Calculations on Ag3CuI4 in R-3m with GGA-PBE yield a ρ_calc of 6.688 g cm⁻³, a mean nearest-neighbour (NN) spacing of 3.006 Å, a cell parameter a of 4.262 Å, a cell parameter along the c axis of 42.37 Å and an average nearest-neighbor distance at the 6-coordinate I site of 3.030 Å.
Calculations on cinnabar-phase HgSe with GGA-PBEsol yield a ρ_calc of 10.10 g cm⁻³, a mean nearest-neighbour (NN) spacing of 2.772 Å, a cell parameter a of 4.021 Å, a cell parameter along the c axis of 9.851 Å and an average nearest-neighbor distance at the 6-coordinate Se site of 2.846 Å. Measurements on HgSe (tiemannite, F-43m) find a density of 8.239 g/cm³ (X-ray).
With GGA-PBEsol, we obtain for TeTiO4 in Cmmm a ρ_calc of 5.439 g cm⁻³, a mean nearest-neighbour (NN) spacing of 1.999 Å, a cell parameter a of 6.806 Å, a b of 6.819 Å, a cell parameter along the c axis of 3.151 Å and an average nearest-neighbor distance at the 6-coordinate Ti site of 1.984 Å.
With GGA-PBEsol, we obtain for La5Bi3 in P6_3/mcm a ρ_calc of 8.330 g cm⁻³, a mean nearest-neighbour (NN) spacing of 3.271 Å, a cell parameter a of 9.580 Å, a cell parameter along the c axis of 6.629 Å and a mean first-shell distance at the La site of 3.570 Å.
With r²SCAN, we obtain for vaterite CaCO3 (Ama2 model) a ρ_calc of 2.701 g cm⁻³, a mean nearest-neighbour (NN) spacing of 1.503 Å, a cell parameter a of 8.544 Å, a b of 6.358 Å, a cell parameter along the c axis of 4.531 Å and a minimum pair distance r_min around Ca sites of 2.354 Å. In experiments on it, a = 8.472, b = 7.157, c = 4.127 Å (293 K, diffraction, on the paper's own axes). In experiments on CaCO3 (calcite, R-3c), the density is 2.72 g/cm³ (from specific gravity).
With GGA-PBE, we obtain for SnWO5 in Pmn21 a ρ_calc of 6.258 g cm⁻³, a mean nearest-neighbour (NN) spacing of 1.900 Å, a cell parameter a of 3.817 Å, a b of 3.893 Å, a cell parameter along the c axis of 13.66 Å and an average nearest-neighbor distance at the 5-coordinate Sn site of 2.044 Å.
With GGA-PBE, we obtain for InN a ρ_calc of 6.691 g cm⁻³, a mean nearest-neighbour (NN) spacing of 2.179 Å, a cell parameter a of 3.575 Å, a cell parameter along the c axis of 5.778 Å and an average nearest-neighbor distance at the 4-coordinate In site of 2.182 Å. In the lab, it shows a density of 6.81 g/cm³ (298 K) and a = 3.548 Å (wurtzite, 298 K).
With GGA-PBE, we obtain for Cd2InGaO5 in P63/mmc a ρ_calc of 6.382 g cm⁻³, a mean nearest-neighbour (NN) spacing of 2.107 Å, a cell parameter a of 3.482 Å, a cell parameter along the c axis of 24.25 Å and an average nearest-neighbor distance at the 4-coordinate Cd site of 2.191 Å.
Calculations on SrZn2As2 in P-3m1 with GGA-PBEsol yield a ρ_calc of 5.619 g cm⁻³, a mean nearest-neighbour (NN) spacing of 2.636 Å, a cell parameter a of 4.182 Å, a cell parameter along the c axis of 7.183 Å and an average nearest-neighbor distance at the 4-coordinate As site of 2.535 Å. Experimentally, it has a = 4.223, c = 7.268 Å (powder X-ray diffraction).
Calculations on Fe2PtNi2 in I4mm with GGA-PBEsol yield a ρ_calc of 11.92 g cm⁻³, a mean nearest-neighbour (NN) spacing of 2.500 Å, a cell parameter a of 2.590 Å, a cell parameter along the c axis of 17.62 Å and an average nearest-neighbor distance at the 12-coordinate Pt site of 2.621 Å.
With GGA-PBEsol, we obtain for HfTaReZn in F-43m a ρ_calc of 15.35 g cm⁻³, a mean nearest-neighbour (NN) spacing of 2.780 Å, a cell parameter a of 6.419 Å and an average nearest-neighbor distance at the 8-coordinate Hf site of 2.780 Å.
Calculations on wurtzite InSb with GGA-PBEsol yield a ρ_calc of 5.671 g cm⁻³, a mean nearest-neighbour (NN) spacing of 2.821 Å, a cell parameter a of 4.599 Å, a cell parameter along the c axis of 7.565 Å and an average nearest-neighbor distance at the 4-coordinate Sb site of 2.823 Å. In the lab, InSb (F-43m) shows a density of 5.78 g/cm³ (300 K). In the lab, InSb (P63mc) shows a = 4.571, c = 7.522 Å (nanostructure, X-ray diffraction).
With GGA-PBE, we obtain for cubic SrTiO3 (+1.5% uniaxial strain along [001]) a ρ_calc of 4.938 g cm⁻³, a mean nearest-neighbour (NN) spacing of 2.134 Å, a d_min(Sr–first shell) of 2.777 Å, a longest center-to-vertex distance in the Sr coordination polyhedron of 2.803 Å and an average Poisson strain of -0.348 %. In experiments on unstrained SrTiO3 (Pm-3m), the density is 5.13 g/cm³ (synthetic).
Calculations on ScBN2 in Amm2 with rVV10 yield a ρ_calc of 3.010 g cm⁻³, a mean nearest-neighbour (NN) spacing of 1.652 Å, a cell parameter a of 5.716 Å, a b of 2.846 Å, a cell parameter along the c axis of 17.05 Å and an average nearest-neighbor distance at the 3-coordinate Sc site of 2.007 Å.
With rev-vdW-DF2, we obtain for GaBSb2 in P-6m2 a ρ_calc of 5.992 g cm⁻³, a mean nearest-neighbour (NN) spacing of 2.581 Å, a cell parameter a of 4.495 Å, a cell parameter along the c axis of 5.133 Å and an average nearest-neighbor distance at the 3-coordinate Sb site of 2.585 Å.
With GGA-PBEsol, we obtain for rock-salt ScN a ρ_calc of 4.399 g cm⁻³, a mean nearest-neighbour (NN) spacing of 2.233 Å, a cell parameter a of 4.465 Å and an average nearest-neighbor distance at the 6-coordinate Sc site of 2.233 Å. Experiment gives it a density of 4.21 g/cm³ (B1) and a = 4.5 Å (diffraction).
Calculations on YZrFe2Co2 in Imm2 with GGA-PBE yield a ρ_calc of 7.597 g cm⁻³, a mean nearest-neighbour (NN) spacing of 2.613 Å, a cell parameter a of 4.931 Å, a b of 5.176 Å, a cell parameter along the c axis of 7.017 Å and an average nearest-neighbor distance at the 16-coordinate Zr site of 2.978 Å.
With GGA-PBEsol, we obtain for Zn3As2 in Pn-3m a ρ_calc of 5.759 g cm⁻³, a mean nearest-neighbour (NN) spacing of 2.530 Å, a cell parameter a of 5.843 Å and an average nearest-neighbor distance at the 6-coordinate As site of 2.530 Å. As measured, Zn3As2 (Pn-3m) has a = 5.81 Å (diffraction). As measured, Zn3As2 (phase not stated) has a density of 5.6 g/cm³.
Calculations on MoCrO6 in Amm2 with r2SCAN+rVV10 yield a ρ_calc of 3.661 g cm⁻³, a mean nearest-neighbour (NN) spacing of 1.688 Å, a cell parameter a of 6.877 Å, a b of 5.687 Å, a cell parameter along the c axis of 5.659 Å and an average nearest-neighbor distance at the 6-coordinate Mo site of 1.972 Å.
With GGA-PBEsol, we obtain for rock-salt TiN in Fm-3m (+1.5% uniaxial strain along [110]) a ρ_calc of 5.479 g cm⁻³, a mean nearest-neighbour (NN) spacing of 2.099 Å, a d_min(N–first shell) of 2.099 Å, a longest center-to-vertex distance in the N coordination polyhedron of 2.114 Å and an average Poisson strain of -0.347 %. Experiment gives unstrained TiN (cubic (fcc), Fm-3m) a density of 5.4 g/cm³.
With GGA-PBE, we obtain for Ga2AlSbAs2 in Imm2 a ρ_calc of 4.705 g cm⁻³, a mean nearest-neighbour (NN) spacing of 2.519 Å, a cell parameter a of 4.181 Å, a b of 12.52 Å, a cell parameter along the c axis of 5.906 Å and an average nearest-neighbor distance at the 4-coordinate Sb site of 2.664 Å.
Calculations on AgPSe2 in C2/m with r²SCAN yield a ρ_calc of 5.224 g cm⁻³, a mean nearest-neighbour (NN) spacing of 2.382 Å, a cell parameter a of 8.469 Å, a cell parameter along the c axis of 5.517 Å, a β (conventional cell) of 96.93 degrees and an average nearest-neighbor distance at the 6-coordinate Ag site of 2.916 Å.
Calculations on Al2GaP2As in P3m1 with GGA-PBEsol yield a ρ_calc of 3.408 g cm⁻³, a mean nearest-neighbour (NN) spacing of 2.378 Å, a cell parameter a of 3.912 Å, a cell parameter along the c axis of 9.581 Å and an average nearest-neighbor distance at the 4-coordinate Al site of 2.391 Å.
With GGA-PBEsol, we obtain for Li2HgSn in F-43m a ρ_calc of 7.306 g cm⁻³, a mean nearest-neighbour (NN) spacing of 2.908 Å, a cell parameter a of 6.716 Å and an average nearest-neighbor distance at the 8-coordinate Hg site of 2.908 Å.